compound & symmetry & case & expt. & functional & remark & result \\
\hline
HfTi4N5 & R-3m & - & - & PET-MAD-S 1.6 (machine-learned potential) & - & bulk modulus 247 GPa \\
α-quartz SiO2 & P3221 & (0001) surface, 16.4 Å film & SiO2 (quartz, P3121): mean surface energy 0.78 J/m² (powder) & SCAN & doubtful: it includes the strain energy of another functional's geometry & surface energy 2.51 J/m² \\
2H-WTe2 & P63/mmc & sheet, 4 layers & - & r2SCAN+rVV10 & - & electron affinity 3.77 eV \\
orthorhombic PdNiGeSi & Pmn2_1, No. 31 & (100) surface plane, 5.1 Å thick film & - & AM05 & - & work function 4.37 eV \\
rhombohedral MnHgTe2 & R3m, No. 160 & (11-20) surface plane, 4.5 Å thick film & - & PBE & not the ground state & largest spin moment on one atom 4.229 μB \\
zinc-blende MgSe & F-43m, No. 216 & (110) surface plane, 6.3 Å thick film & - & PBEsol & - & surface energy 0.53 J/m² \\
monoclinic GaAl4As5 & Cm, No. 8 & - & - & PBEsol & - & hole mass (harmonic mean over directions) 0.204 m_e \\
rhombohedral In2Ga2PSb3 & R3m, No. 160 & - & - & optB88-vdW & doubtful: it includes the strain energy of another functional's geometry & formation energy -0.07 eV per atom \\
InCu3O2 & R-3m & Zn substituting for In, 1 in 4 & - & PW91 & - & density of states within about 0.4 eV of the Fermi level 0.170 states/eV per atom \\
monoclinic GaB5As6 & Cm, No. 8 & - & - & PET-OMat-S (machine-learned potential) & - & volume 15.4 Å³ per atom \\
hcp Tl & - & (11-20) surface plane, 10.3 Å thick film & - & WC & doubtful & density of states within about 0.2 eV of the Fermi level 0.546 states/eV per atom \\
cubic MgZnSc4Se8 & F-43m, No. 216 & - & - & PET-OMat-S (machine-learned potential) & - & shear modulus (Hill average) 22.21 GPa; Young's modulus (Hill average) 59.11 GPa; highest zone-centre vibration of the computed cell 286.9 cm⁻¹; energy of mixing from MgSc2Se4 and ZnSc2Se4 in the I41/amd structure 1.393 meV/atom; Poisson's ratio (Hill average) 0.331; longitudinal speed of sound in a polycrystal 4.516 km/s \\
orthorhombic WTiO4 & Imm2, No. 44 & (100) surface plane, 8.0 Å thick film & - & PBEsol & - & ionization energy 3.54 eV \\
In5P2As3 & R3m & (11-20) surface, 4.3 Å film & - & PBE+D3(BJ) & doubtful: it includes the strain energy of another functional's geometry & surface energy 0.61 J/m² \\
rhombohedral RhF3 & R-3c, No. 167 & (11-20) surface plane, 9.8 Å thick film & - & PBEsol & - & surface energy 1.22 J/m² \\
In2GaSb3 & P3m1 & (11-20) surface, 9.0 Å film & - & r²SCAN & - & ionization energy 4.77 eV \\
rhombohedral MnRuO3 & R3c, No. 161 & - & - & LDA & doubtful: it includes the strain energy of another functional's geometry & formation energy -1.47 eV per atom \\
tetragonal GeSe2 & I-42d, No. 122 & (110) surface plane, 10.7 Å thick film & - & PET-OMat-S (machine-learned potential) & - & surface energy 0.39 J/m² \\
cubic VNiSi & F-43m, No. 216 & Ni(Si)×, 24-atom supercell, elemental reference states & - & PET-OMat-S (machine-learned potential) & - & formation energy 0.97 eV \\
monoclinic WAs2 & C2/m, No. 12 & (100) surface plane, 12.0 Å thick film & - & WC & - & density of states within about 0.2 eV of the Fermi level 0.590 states/eV per atom \\
CuPt-ordered InGaP2 & R3m, No. 160 & (11-20) surface plane, 7.9 Å thick film & - & PBEsol & - & mean distance to the nearest neighbour 2.316 Å; distance between the film's outermost nuclei 6.694 Å; shortest distance between two atoms 2.184 Å \\
MoSeTe & - & 2D sheet & - & HSE06@PBE & doubtful & ionization energy 5.60 eV \\
monoclinic Ir2B3 & C2/m, No. 12 & (100) surface plane, 20.9 Å thick film & - & r²SCAN & doubtful: it includes the strain energy of another functional's geometry & surface energy 1.30 J/m² \\
In2Te3 & R-3m & sheet, 2 layers & - & LDA (VWN)+SOC & - & density of states within about 0.2 eV of the Fermi level 0.367 states/eV per atom \\
zircon-type YAsO4 & - & - & volume 12.40 Å³/atom (diffraction) & SevenNet-l3i5 (machine-learned potential) & - & volume 13.6 Å³ per atom \\
AlN & F-43m & (110) surface, 12.4 Å film & AlN (phase not stated): electron affinity 1.9 eV (clean surface, approximate) & RPBE & - & electron affinity 2.68 eV \\
orthorhombic TiGaSb & Fdd2, No. 43 & (100) surface plane, 5.3 Å thick film & - & rev-vdW-DF2 & - & density of states within about 0.2 eV of the Fermi level 0.779 states/eV per atom \\
orthorhombic Ti2CoNiSi2 & Pmn2_1, No. 31 & - & - & PBE & doubtful: the average over energy may be far from the value at the Fermi level itself, and can even change the other way & density of states within about 0.4 eV of the Fermi level 0.715 states/eV per atom \\
orthorhombic BAlN2 & Pmn2_1, No. 31 & (100) surface plane, 4.2 Å thick film & - & PBEsol & - & surface energy 1.56 J/m² \\
rhombohedral AlBAs2 & R3m, No. 160 & (11-20) surface plane, 5.5 Å thick film & - & r²SCAN & - & ionization energy 4.45 eV \\
trigonal InAl2As2P & P3m1, No. 156 & In(P)×, supercell of 54 atoms & - & LDA & - & theoretical gap between filled and empty levels 0.000 eV \\
monoclinic CdHgZn2P2BrCl & Cm, No. 8 & - & - & HSE03 & doubtful: it includes the strain energy of another functional's geometry & energy of mixing from CdHgZn2P2Br2 and CdHgZn2P2Cl2 in the Pmm2 structure 0.846 meV/atom \\